LDA gives ordered SrTe<sub>0.4</sub>S<sub>0.6</sub> (R-3m, No. 166) (compare: mixture) a LDA-calculated energy gap of 0.95 eV.

LDA gives rock-salt CaTe (Fm-3m, No. 225) (compare: elements) a LDA-calculated energy gap of 1.21 eV. When it is measured, the optical gap is 4.1 eV.

LDA gives CaTi2Nb4N10 (Cm) (compare: mixture) a LDA-calculated energy gap of 0.57 eV.

LDA predicts that Ag<sub>8</sub>Ru<sub>8</sub>O<sub>27</sub> (C222, No. 21) (compare: elements) has a LDA-calculated energy gap of 0.00 eV.